Calculated properties

compound	space group	system	method	result	lab value
Zn3AsCl3	Pm	-	evGW@r2SCAN	calculated widest gap near the Fermi level 3.004 eV; calculated gap between filled and empty levels 3.004 eV	-
orthorhombic Bi₃AsS₆	Cmc2₁, No. 36	-	r2SCAN0	calculated widest gap near the Fermi level 2.821 eV; calculated gap between filled and empty levels 2.821 eV	-
orthorhombic CdZn₇Se₂Te₆	Pmm2, No. 25	-	DFT (r2SCAN)	calculated widest gap near the Fermi level 1.438 eV; calculated gap between filled and empty levels 1.438 eV	-
MgZn4O5	Immm	Ag substituting for Zn (site 2 of 2), 1 in 20	hybrid DFT (HSE06)	calculated widest gap near the Fermi level 1.654 eV; calculated gap between filled and empty levels 1.654 eV; net spin moment of the cell 1 μB; largest spin moment on one atom 0.495 μB	Mg0.2Zn0.8O (wurtzite, P63mc): band gap 3.58 eV (film, 300 K, UV-Vis transmittance and reflectance)
orthorhombic Fr₂PdSe₂	Immm, No. 71	neutral Seᵢ defect, 40-site supercell	hybrid DFT (HSE06)	calculated widest gap near the Fermi level 1.730 eV; calculated gap between filled and empty levels 1.730 eV	-
corundum-type Ga₂O₃	-	-	hybrid DFT (HSE06)	calculated widest gap near the Fermi level 4.624 eV; calculated gap between filled and empty levels 4.624 eV	band gap 5.1 eV (α, corundum)
chalcopyrite-type ZnSnP₂	-	S_P defect, 1 in every 16 substituted	hybrid DFT (HSE06)	calculated widest gap near the Fermi level 1.270 eV; calculated gap between filled and empty levels 0.000 eV	undoped ZnSnP2 (I-42d): band gap 1.45 eV (298 K)
monoclinic Sr₄Sn₄O₁₁	Pm, No. 6	Si_Sn defect (5-fold site), 1 in every 8 substituted	GW (G0W0@HSE06)	calculated widest gap near the Fermi level 2.938 eV; calculated gap between filled and empty levels 2.938 eV	-